## Y2O3 (P63/mmc)
HSE06 results
remark: without LO-TO splitting
ω_max(Γ): 602 1/cm
experimental value: Y2O3 (Ia-3): highest zone-centre phonon 592 cm⁻¹ (powder, Raman)

## TiHf3Mo2C3 (P3m1)
optPBE-vdW results
formation enthalpy: -0.5 eV atom⁻¹